GdSiO (C2/m), O(i)^{0} defect, 24-atom supercell by HISS -> computed largest energy gap near the Fermi level 1.302 eV, computed E_gap (HOMO-LUMO) 1.302 eV, total spin moment m_s of the cell 0.000 Bohr magnetons, maximum spin magnetic moment on a single atom 6.928 Bohr magnetons
Sc2BiSbTe6 (P1), Br(Te) defect (site 4 of 6), sublattice concentration 1/18 by TM -> computed largest energy gap near the Fermi level 0.795 eV, computed E_gap (HOMO-LUMO) 0.000 eV
orthorhombic BaTiO3, Zr(Ti) defect, sublattice concentration 1/8 by r²SCAN0 -> computed largest energy gap near the Fermi level 4.875 eV, computed E_gap (HOMO-LUMO) 4.875 eV; vs experiment: undoped BaTiO3 (tetragonal, P4mm): band gap 3.2 eV (approximate)
Rb4PbBr6 (R-3c), In(Pb) defect, sublattice concentration 1/4 by r²SCAN+rVV10 -> computed largest energy gap near the Fermi level 2.020 eV, computed E_gap (HOMO-LUMO) 0.532 eV
Al3B3P4As2 (Cm) by hybrid DFT (HSE06) -> computed largest energy gap near the Fermi level 1.221 eV, computed E_gap (HOMO-LUMO) 1.221 eV
Rb2P3 (Fmmm), neutral P vacancy (site 2 of 2), 30-atom cell by DFT (r2SCAN) -> computed largest energy gap near the Fermi level 0.429 eV, computed E_gap (HOMO-LUMO) 0.280 eV
GeAl2O4 (Ama2), Al(Ge)^{0} defect, 42-atom supercell by DFT (r2SCAN) -> computed largest energy gap near the Fermi level 2.023 eV, computed E_gap (HOMO-LUMO) 2.023 eV
MoOCl4 (I4), P substituting for O, 1 in 4 by r²SCAN+D3(BJ) -> computed largest energy gap near the Fermi level 0.513 eV
CdO (P63mc) by LC-ωPBE -> computed largest energy gap near the Fermi level 6.195 eV, computed E_gap (HOMO-LUMO) 6.195 eV; vs experiment: CdO (phase not stated): band gap 0.84 eV (indirect)
Be2SnSiP4 (I-4), Cu(Be) defect (site 1 of 2), sublattice concentration 1/10 by hybrid DFT (HSE06) (remark: doubtful: a missing or small moment may come from starting with too little spin, or none) -> computed largest energy gap near the Fermi level 1.308 eV
In5AlP4As2 (Pm), Ge(P) defect (site 3 of 4), sublattice concentration 1/16 by hybrid DFT (HSE06) -> computed largest energy gap near the Fermi level 1.103 eV, computed E_gap (HOMO-LUMO) 0.000 eV
alpha-P3N5 (C2/c), Ge(P) defect (site 1 of 2), sublattice concentration 1/12 by r²SCANh -> computed largest energy gap near the Fermi level 4.145 eV, computed E_gap (HOMO-LUMO) 0.509 eV, total spin moment m_s of the cell 1 Bohr magnetons, maximum spin magnetic moment on a single atom 0.234 Bohr magnetons; vs experiment: P3N5 (amorphous): optical gap 5.1 eV (film, approximate value)
Fr2ZnF4 (I4/mmm), S(F) defect (next to 1 Zn), sublattice concentration 1/20 by GAM -> computed largest energy gap near the Fermi level 3.124 eV, computed E_gap (HOMO-LUMO) 0.000 eV
CsCeCuS3 (Cmcm) by HISS -> computed largest energy gap near the Fermi level 2.299 eV, computed E_gap (HOMO-LUMO) 2.299 eV
KNa2LaCl6 (R3) by hybrid DFT (HSE06) -> computed largest energy gap near the Fermi level 6.778 eV, computed E_gap (HOMO-LUMO) 6.778 eV
SnSe (I4/m), Bi(Sn) defect, sublattice concentration 1/12 by DFT (r2SCAN) -> computed largest energy gap near the Fermi level 1.103 eV, computed E_gap (HOMO-LUMO) 0.000 eV; vs experiment: undoped SnSe (orthorhombic distorted rocksalt): band gap 0.9 eV
V4HfTiO10 (Amm2) by PBE0-1/3 -> computed largest energy gap near the Fermi level 4.211 eV, computed E_gap (HOMO-LUMO) 4.211 eV, maximum spin magnetic moment on a single atom 1.656 Bohr magnetons
Rb2ZrBr6 (I4/m), Cs substituting for Rb, 1 in 8 by CAM-B3LYP -> computed largest energy gap near the Fermi level 6.843 eV, computed E_gap (HOMO-LUMO) 6.843 eV
HSbS2 (P-1), V(S)^{0} defect (next to 1 Sb), 32-atom supercell by HSE06+D3(BJ) -> computed largest energy gap near the Fermi level 1.805 eV, computed E_gap (HOMO-LUMO) 1.805 eV
Th2NAsO (P3m1) by DFT-PBEsol -> computed largest energy gap near the Fermi level 0.796 eV, computed E_gap (HOMO-LUMO) 0.796 eV
BaZrO3 (Imma) by hybrid DFT (HSE06) (remark: doubtful) -> computed largest energy gap near the Fermi level 4.712 eV, computed E_gap (HOMO-LUMO) 4.712 eV; vs experiment: BaZrO3 (perovskite, Pm-3m): band gap 5.0 eV (powder, optical spectroscopy)
HgZn7SeTe7 (Pm) by DFT-PBEsol -> computed largest energy gap near the Fermi level 0.516 eV, computed E_gap (HOMO-LUMO) 0.516 eV
Ga2TeS, V(S)^{0} defect in a sheet, 32-atom supercell by HISS -> computed largest energy gap near the Fermi level 1.344 eV, computed E_gap (HOMO-LUMO) 1.344 eV
InAl5As6 (C2), V(As)^{0} defect (next to 4 Al), 48-atom supercell by DFT (r2SCAN) -> computed largest energy gap near the Fermi level 0.759 eV, computed E_gap (HOMO-LUMO) 0.553 eV
InSiTe3 (P-31m), Gd(In) defect, sublattice concentration 1/6 by HSE06+D3(BJ) -> computed largest energy gap near the Fermi level 0.877 eV, computed E_gap (HOMO-LUMO) 0.877 eV, total spin moment m_s of the cell 7 Bohr magnetons, maximum spin magnetic moment on a single atom 7.072 Bohr magnetons
Li5ReO6 (C2/m) by HSE12s -> computed largest energy gap near the Fermi level 3.949 eV, computed E_gap (HOMO-LUMO) 3.949 eV
Ga2AlPSb2 (P1) by hybrid DFT (HSE06) -> computed largest energy gap near the Fermi level 0.935 eV, computed E_gap (HOMO-LUMO) 0.935 eV
Zn4S3Te (P-4m2), Hg(Zn) defect (next to 4 S), sublattice concentration 1/16 by hybrid DFT (HSE06) -> computed largest energy gap near the Fermi level 1.923 eV, computed E_gap (HOMO-LUMO) 1.923 eV
CsSrBr3 (R-3), V(Br)^{0} defect, 30-atom supercell by DFT (r2SCAN) -> computed largest energy gap near the Fermi level 3.778 eV, computed E_gap (HOMO-LUMO) 0.610 eV
Mg2SiO4 (P-3m1), Mn(Si) defect, sublattice concentration 1/6 by hybrid DFT (HSE06) -> computed largest energy gap near the Fermi level 3.122 eV, computed E_gap (HOMO-LUMO) 3.122 eV, total spin moment m_s of the cell 3 Bohr magnetons, maximum spin magnetic moment on a single atom 2.555 Bohr magnetons; vs experiment: undoped Mg2SiO4 (forsterite, Pnma): optical gap 7.5 eV (single crystal, onset of absorption, possibly excitonic, band gap may be higher, optical transmission)
CdCN2 (R-3m), Cr(Cd) defect, sublattice concentration 1/8 by hybrid DFT (HSE06) -> computed largest energy gap near the Fermi level 2.325 eV, computed E_gap (HOMO-LUMO) 0.000 eV, total spin moment m_s of the cell 4 Bohr magnetons, maximum spin magnetic moment on a single atom 3.652 Bohr magnetons
Ca3MgO4 (P4/mmm), V(Ca)^{0} defect (site 2 of 2), 32-atom supercell by r²SCANh -> computed largest energy gap near the Fermi level 4.138 eV, computed E_gap (HOMO-LUMO) 0.000 eV, total spin moment m_s of the cell 2 Bohr magnetons, maximum spin magnetic moment on a single atom 0.685 Bohr magnetons